First-principles data

| Compound | Space group | Case | Method | Calculated band gap [eV] | measured |
|---|---|---|---|---|---|
| orthorhombic NiSi (nickel monosilicide) | Pmmn | (110) surface, 11.0 Å film | DFT (PBE) | 0.00 | bulk NiSi (Pnma): band gap = 0 eV (a metal, no gap) |
| rock-salt titanium(IV) carbide | - | (110) surface, 4.6 Å film | DFT-LDA | 0.00 | - |
| LaYO3 | C2/m | (001) surface, 22.9 Å film | hybrid DFT (HSE06) | 4.74 | - |
| NiCuAl | Imm2 | (100) surface, 4.1 Å film | DFT-LDA | 0.00 | - |
| monoclinic PdNi3Ge2Si2 | Pm | - | RPBE | 0.00 | - |
| tetragonal CoFeLa2Si2 | P-4m2 | - | WC | 0.00 | - |
| hexagonal ordered Ta0.5Nb0.5P | P-6m2 | (11-20) surface, 9.9 Å film | DFT (PBEsol) | 0.00 | - |
| hcp Cu | P63/mmc | (10-10) surface, 6.6 Å film | DFT (PBE) | 0.00 | bulk Cu (Fm-3m): band gap = 0 eV (a metal, no gap) |